First-principles data

Q: What does r2SCAN with spin-orbit coupling in second variation give for MnKAs in P4/nmm?
A: The anisotropy constant K in r2SCAN is 0.50 MJ/m³, the anisotropy energy per magnetic atom in r2SCAN is 0.229 meV and the orbital moment of the most magnetic atom in r2SCAN is 0.012 μB.

Q: What does r²SCAN give for tetragonal barium gadolinium tantalate?
A: The volume is 15 Å³/atom.

Task: estimate the HSE result for La2Se3 in Pnma.
Answer: volume 28 Å³/atom

Q: What does HSE give for FeLi₂O₃ in Fddd?
A: The largest atomic moment is 3.16 μB, the magnetisation is 0.00 T and the lead of parallel spins over the best other order is -53 meV per magnetic atom.

Q: What does r2SCAN+rVV10 give for KTl4O2I in P21/m?
A: The net moment is 0.0 μB/atom.

Q: What does r2SCAN+U give for In₂MnNiO₆ in P2₁/c?
A: The largest atomic moment is 2.73 μB, the magnetisation is 0.56 T and the lead of parallel spins over the best other order is 4 meV per magnetic atom.
Experimentally, it has an ordered moment of 3 μB (for Mn, 1.5 K, neutron powder diffraction).

Q: What does r2SCAN+U give for manganese dioxide (MnO₂) in Pa3̄?
A: The largest atomic moment is 2.63 μB, the magnetisation is 0.00 T and the lead of parallel spins over the best other order is -26 meV per magnetic atom.
Experiment gives MnO2 (rutile, P42/mnm) an ordered moment of 2.34 μB (for Mn, neutron scattering).

Q: What does GGA-PBE give for potassium hexafluorochromate(IV) (K₂CrF₆) in Fm3̄m?
A: The net moment is 0.2 μB/atom.

Task: estimate the r2SCAN+U result for Li3VO4 in P-43n.
Answer: energy of formation -2.4 eV/atom

Task: estimate the optB86b-vdW result for Ta3TeSe5 in Cm.
Answer: volume 23 Å³/atom

Q: What does r²SCAN give for Zr5Sb3P in P63/mcm?
A: The bulk modulus is 119 GPa.

Q: What does vdW-DF-cx give for ordered TaTe₀.₅Se₁.₅ in P6₃mc (remark: the magnetic order is undecided)?
A: The net moment is 0.1 μB/atom.

Q: What does GGA-PBE give for EuCs₃I₅ in I4/mcm?
A: The net moment is 0.8 μB/atom.

Task: estimate the r²SCAN result for Fe₂CoSe₄ in P2/c.
Answer: volume 24 Å³/atom

Task: estimate the r2SCAN+rVV10 result for ThSrBr₆ in P3̄1c.
Answer: energy of formation -2.1 eV/atom

Q: What does r²SCAN give for NiYC₂ in Amm2?
A: The bulk modulus is 166 GPa.

Q: What does r²SCAN give for Ni₄MnTh in Cccm?
A: The largest atomic moment is 3.49 μB, the magnetisation is 0.63 T, the size of the spin polarisation at Fermi level is 36 % and the lead of parallel spins over the best other order is 8.5 meV per magnetic atom.

Task: estimate the r2SCAN+U result for K5Mo11O31 in P1.
Answer: density 4.70 g/cm³, energy above competing phases 75 meV/atom and states at Fermi level 0.08 per eV per atom

Task: estimate the r2SCAN+rVV10 result for Be₃SrO₄ in P6̄2c.
Answer: theoretical band gap 4.5 eV

Task: estimate the GGA-PBE result for RbLaO2 in R-3m.
Answer: net moment 0.0 μB/atom

Q: What does r²SCAN give for β-chromium oxide hydroxide in Pmn2₁?
A: The theoretical least direct gap is 2.63 eV.

Task: estimate the constrained RPA (on r2SCAN's bands without spin) result for Na3CrS4 in I-43m (bands: r2scan).
Answer: repulsion U in the frontier d bands by constrained RPA 2.3 eV, Hund's coupling J in the frontier d bands by constrained RPA 0.31 eV, ratio U/W of the frontier d bands by constrained RPA 2.08 and ratio of the cost of moving an electron between two ions to its orbitals' spread by hopping 1.69

Task: estimate the HSEsol result for LaSbSe in P4/nmm.
Answer: net moment 0.0 μB/atom

Task: estimate the GGA-PBE result for ThUB8 in Cmmm.
Answer: density 8.93 g/cm³, cohesive energy 6.81 eV/atom and states at Fermi level 0.59 per eV per atom

Q: What does r²SCAN give for AuCu₂Cs₃Sb₂ in C2/m?
A: The density is 5.61 g/cm³ and the cohesive energy is 2.69 eV/atom.

Task: estimate the r2SCAN+rVV10 result for cubic cesium titanium(IV) iodide.
Answer: volume 41 Å³/atom

Q: What does HSE give for γ-triphosphorus pentanitride in Imm2?
A: The theoretical least direct gap is 4.02 eV.

Task: estimate the r2SCAN with independent particles and G0W0's gap, where absorption reaches 1 per μm result for Na3PSe2S2 in P21212 (gap: G0W0, wavelength: 365, thickness: 500) (remark: 0.97 eV above the gap).
Answer: photon energy at which absorption reaches 1 per μm 4.55 eV

Q: What does r²SCAN give for MgSrK₃SbO₆ in C2?
A: The density is 4.18 g/cm³, the energy above competing phases is 39 meV/atom and the cohesive energy is 4.25 eV/atom.

Q: What does r²SCAN give for AlBa₃O₄Cl in I4/mcm?
A: The energy of formation is -2.9 eV/atom.

Task: estimate the r²SCAN result for BaThAt6 in R3.
Answer: theoretical least direct gap 3.15 eV

Q: What does r2SCAN+rVV10 give for LiCuGa2Se4 in Pc?
A: The volume is 22 Å³/atom.